Within DFT-PBEsol, CdCN<sub>2</sub> (space group R-3m) is found to have a volume of 13 Å³/atom. As measured, it has a volume of 13.10 Å³/atom (diffraction).